Computed values

ordered Cd0.5Hg0.5S [Cm] by Stillinger-Weber (force field) → volume 25.0 Å³/atom
ZrMnAuIn [P4mm] by GGA-PBE → volume 19.2 Å³/atom
orthorhombic manganese phosphide [Pnma] by PET-OMat-S (machine-learned potential) → volume 12.1 Å³/atom; vs experimental value: volume = 12.34 Å³/atom (diffraction)
WHfO4 [P-42_1m] by r²SCAN → volume 11.9 Å³/atom
ordered Mo0.75W0.25O3 [Im-3m] by GGA-PBE → volume 13.9 Å³/atom
WSnS4 [Imma] by GGA-PBEsol → volume 22.3 Å³/atom
ordered GaP0.5As0.5 [Pmn2_1] by PET-OMAD-S (machine-learned potential) → volume 21.3 Å³/atom
SnZn3Hf4O12 [Im-3] by GGA-PBEsol → volume 11.8 Å³/atom